First-principles data

In the lab, the (110) surface of ZnS (F-43m) shows an electron affinity of 3.8 eV ((110) face, photoemission ionisation energy minus band gap).
Task: estimate the DFT (LDA) result for the (110) surface of zinc-blende ZnS (F-43m) (9.5 Å film).
Answer: electron affinity 4.00 eV

Task: estimate the HSEsol result for the (11-20) surface of CuPt-ordered InGaAs2 (R3m) (8.3 Å film).
Answer: electron affinity 3.71 eV

Q: What does PW91 give for the (110) facet of NbN (niobium nitride) (No. 109) (d_slab = 7.2 Å)?
A: The electron affinity is 2.72 eV.

Task: estimate the DFT-PBE result for the (11-20) facet of CdZnS2 (cadmium zinc sulfide) (No. 156) (d_slab = 7.9 Å).
Answer: electron affinity 4.06 eV

Q: What does DFT-HSE06 give for the (110) facet of metacinnabar (HgS) (d_slab = 14.6 Å)?
A: The electron affinity is 4.89 eV.

Experimentally, MoTe2 (P63/mmc) has an electron affinity of 4.14 eV (film, 5.6 nm, UPS valence edge combined with the Tauc gap).
Q: What does DFT-r2SCAN give for a sheet of 2H-MoTe2 (P63/mmc) (4 layers)?
A: The electron affinity is 3.97 eV.

Task: estimate the DFT-HSE06 result for the (110) facet of B3 MgTe (d_slab = 11.5 Å).
Answer: electron affinity 3.13 eV

Q: What does HSE06@PBE give for a two-dimensional (2D) nanosheet of Hf2ZrSe6 (hafnium zirconium selenide) (No. 12) (N = 2 layers)?
A: The electron affinity is 4.74 eV.

In experiments on CdSnAs2 (I-42d), the electron affinity is 4.9 eV.
Q: What does DFT-HSE06 give for the (110) surface of chalcopyrite CdSnAs2 (I-42d) (6.5 Å film)?
A: The electron affinity is 4.58 eV.

Task: estimate the DFT-HSE06 result for the (11-20) surface of InAlPAs (R3m) (10.1 Å film).
Answer: electron affinity 4.12 eV

Q: What does rSCAN give for a two-dimensional (2D) nanosheet of GeBi2Te4 (No. 160) (N = 2 layers) (remark: doubtful)?
A: The electron affinity is 5.43 eV.

Q: What does DFT-PBE give for the (010) facet of InGa3As4 (indium gallium arsenide) (No. 8) (d_slab = 8.3 Å)?
A: The electron affinity is 3.92 eV.

Q: What does vdW-DF-cx give for a sheet of 2H-WSSe (P63mc) (3 layers) (remark: doubtful)?
A: The electron affinity is 3.54 eV.

Task: estimate the PBE+D3 result for a two-dimensional (2D) nanosheet of InGaSe2 (indium gallium selenide) (No. 186) (number of layers: 1) (remark: doubtful).
Answer: electron affinity 4.23 eV

Task: estimate the HSE06@PBE result for a sheet of In2SeS (P-3m1) (3 layers) (remark: doubtful).
Answer: electron affinity 4.44 eV

Task: estimate the PBE+D3(BJ) result for a two-dimensional (2D) nanosheet of rhombohedral As (N = 2 layers).
Answer: electron affinity 4.08 eV

Q: What does PBE+D3(BJ) give for a two-dimensional (2D) nanosheet of 1T-HfSe2 (N = 2 layers)?
A: The electron affinity is 5.02 eV.

Q: What does DFT (LDA) give for a two-dimensional (2D) nanosheet of rhombohedral WS2 (number of layers: 1)?
A: The electron affinity is 4.03 eV.

Task: estimate the DFT-r2SCAN result for the (010) surface of FeAsS (P21/c) (14.0 Å film) (remark: doubtful).
Answer: electron affinity 4.68 eV

Q: What does PBE+D3 give for a sheet of AsP (C2) (3 layers)?
A: The electron affinity is 4.16 eV.

Q: What does DFT-PBEsol give for the (11-20) facet of In3NPAs (No. 156) (d_slab = 6.0 Å)?
A: The electron affinity is 4.51 eV.

Task: estimate the DFT-r2SCAN result for the (11-20) facet of SrGe2 (strontium germanide) (No. 164) (d_slab = 4.1 Å).
Answer: electron affinity 3.59 eV

Q: What does DFT-r2SCAN give for a two-dimensional (2D) nanosheet of MoW3S8 (molybdenum tungsten sulfide) (No. 160) (number of layers: 1)?
A: The electron affinity is 4.11 eV.

Q: What does HSE06@PBE give for a two-dimensional (2D) nanosheet of BN?
A: The electron affinity is 0.98 eV.